Within SevenNet-l3i5 (machine-learned potential), tetragonal CdPt2Al in P4/mmm is found to have a K0 of 173 GPa. orthorhombic RuCo3Ni2 in Amm2 was studied in PET-OMat-S (machine-learned potential) (remark: without LO-TO splitting), where its highest optical phonon frequency at Γ equals 274 cm^-1. cubic Rb2LiScH6 in Fm-3m was studied in HSE06 (remark: without LO-TO splitting), where its highest optical phonon frequency at Γ equals 1342 cm^-1. tetragonal TiNi5Cu2 in I4/mmm was studied in HSE12, where its average volume per atom equals 11.2 Å^3/atom. CoRh2Se4 in C2/m (+5.4% shear strain between [001] and [010]) was studied in HSE06, where its maximum spin magnetic moment on a single atom equals 1.377 Bohr magnetons. Within r²SCAN, Sc2Ir3PdSi4 in P-4m2 is found to have an elastic stiffness coefficient c33 of 291.0 GPa, an elastic stiffness coefficient c44 of 55.47 GPa, a Poisson's ratio (Hill) of 0.362, a speed of sound (longitudinal, polycrystalline) of 5.331 km s⁻¹, an isotropic aggregate VS of 2.481 km s⁻¹ and an elastic Debye temperature θD of 330.9 K. Within r2SCAN+D3(BJ), CHN5O3 in Cc (-0.8% uniaxial strain along [001]) is found to have an average volume per atom of 10.9 Å^3/atom. In experiments on unstrained CHN5O3 (Cc), the volume is 11.22 Å³/atom (173 K, diffraction). tetragonal FePt2Ga in P4/mmm was studied in PET-OMat-S (machine-learned potential), where its formation enthalpy equals -0.37 eV per atom.